Simulation summary

At the r2SCAN+D4 level, wurtzite LiCl shows a calculated smallest direct gap of 6.725 eV. Experiment gives LiCl (Fm-3m) a band gap of 9.4 eV.
According to HSE06@PBE, Mo1 S3 Se1 W1 in Cm, #8 ((100) biaxial strain, ε = -3%) has a calculated smallest direct gap of 1.677 eV.
At the HSE06@PBE level, C8 Si7 Sn1 in P3m1, #156 ([11$\bar{2}$0] axis strained uniaxially by +1.5%) shows a calculated smallest direct gap of 3.257 eV.
At the GW (G0W0@PBE) level, CaF2 in Fm-3m shows a calculated smallest direct gap of 10.99 eV. Experiment gives CaF2 (Fm-3m) a smallest direct gap of 11.7 eV (fluorite, single crystal, Γ15-Γ1 interband transition, above exciton peak, reflection spectra).
At the GLLB-SC level, Nb2 O5 in I4/mmm, #139 (external pressure of 7.5 GPa) shows a calculated smallest direct gap of 3.181 eV. Experimentally, Nb2 O5 (orthorhombic, Pbam) at ambient pressure has a band gap of 3.5 eV.
According to HSE06@PBE, Al2 As5 Ga2 In1 in Cm, #8 ((001) biaxial strain, ε = -2%) has a calculated smallest direct gap of 1.597 eV.
According to PBE0@PBE, α-Bi$_{2}$Se$_{3}$ has a calculated smallest direct gap of 0.970 eV. As measured, Bi2Se3 (R-3m) has a band gap of 0.27 eV (tetradymite, 298 K).
According to GLLB-SC, Al1 As3 Ga2 in Imm2, #44 has a calculated smallest direct gap of 1.630 eV.